Calculated properties

TiWO₅ (space group I4mm); DFT-LDA; volume per atom: 17.1 A^3/atom
Hf2Ta3C5 (space group C2/m); PET-MAD-S 1.6 (machine-learned potential); volume per atom: 11.6 A^3/atom
trigonal tellurium (space group P3₁21); r²SCAN; volume per atom: 36.2 A^3/atom [experiment: volume = 34.00 Å³/atom (diffraction)]
MnHgF₄ (space group I4/mcm); PBE+U; volume per atom: 13.7 A^3/atom